Calculated properties

sulvanite-type Cu3VSe4 | HSE | calculated least direct gap 2.01 eV
NiPdO4 (space group P21/c) | HSE | calculated least direct gap 1.80 eV
BaTa2O6 (space group Amm2) | HSE | calculated least direct gap 4.48 eV [experimental value: BaTa2O6 (tetragonal, P4/mbm): band gap 3.8 eV]
RaBa3O4 (space group I-43m) | HSE | calculated least direct gap 3.24 eV
Cu3SBr (space group Fmm2) | HSE | calculated least direct gap 1.72 eV
ZnScON (space group P3m1), spin polarization neglected | HSE06+D3 | calculated least direct gap 3.38 eV | density 5.02 g/cm³
NaCaAs (space group Pnma) | HSE | calculated least direct gap 1.85 eV
NbVO5 (space group Cm) | HSE | calculated least direct gap 3.56 eV
AcAlO3 (space group Pm-3m) | HSE | calculated least direct gap 5.59 eV
Ca3Cu2P2S (space group R-3m) | HSE | calculated least direct gap 1.84 eV
rhombohedral BaTiO3 | HSE | calculated least direct gap 4.35 eV [experimental value: BaTiO3 (P4mm): smallest direct gap 3.05 eV (298 K, optical absorption)]
ZrNBr (space group R-3m) | HSE06+D3 | calculated least direct gap 3.08 eV | density 5.71 g/cm³ | energy above competing phases -180 meV/atom
Be2TeSe (space group P-4m2) | HSE | calculated least direct gap 2.60 eV
CuAl3P2Se2 (space group P-4m2) | HSE | calculated least direct gap 1.89 eV
Nd4PO4I (space group Cmcm) | HSE (remark: 4f levels left out) | calculated least direct gap 0.77 eV
ilmenite-type CdGeO3 | HSE | calculated least direct gap 3.54 eV | density 6.85 g/cm³ | energy above competing phases 24 meV/atom [experimental value: CdGeO3 (diopside type, C2/c): density 5.7 g/cm³ (direct density measurement)]
K2ThP2 (space group P-3m1) | HSE | calculated least direct gap 1.93 eV
monoclinic In2Ge2O7 | HSE | calculated least direct gap 3.94 eV [experimental value: band gap 4.43 eV]
cryolite-type Na3ScCl6 | HSE | calculated least direct gap 5.70 eV | density 2.25 g/cm³ | energy above competing phases 13 meV/atom
Li2TiO3 (space group C2/m) | HSE | calculated least direct gap 4.76 eV
vacancy-ordered double perovskite K2TiCl6 (space group Fm-3m) | HSE | calculated least direct gap 3.41 eV
Al5As4P (space group Cmc21) | HSE | calculated least direct gap 2.65 eV
SnClF (space group P4/nmm) | HSE | calculated least direct gap 3.93 eV
Tl2Re3Se6 (space group C2/c) | HSE | calculated least direct gap 1.81 eV
K2BeO2 (space group P2_1/c) | HSE | calculated least direct gap 4.61 eV
alpha-GeS | HSE | calculated least direct gap 1.70 eV [experimental value: smallest direct gap 1.6 eV (single crystal, room-temperature absorption)]
CuGaSnSe4 (space group I-4) | HSE | calculated least direct gap 1.41 eV
Sc2SnSe4 (space group Pnma) | HSE | calculated least direct gap 1.75 eV
chalcopyrite CuGaTe2 | HSE | calculated least direct gap 1.33 eV | density 5.83 g/cm³ | energy above competing phases -74 meV/atom [experimental value: band gap 1.18 eV (chalcopyrite), density 5.99 g/cm³ (chalcopyrite)]
TiSnF6 (space group R-3) | HSE | calculated least direct gap 3.80 eV
CeTh2O6 (space group I4/mmm) | HSE | calculated least direct gap 3.44 eV
K2PdF4 (space group C2/m) | HSE | calculated least direct gap 4.46 eV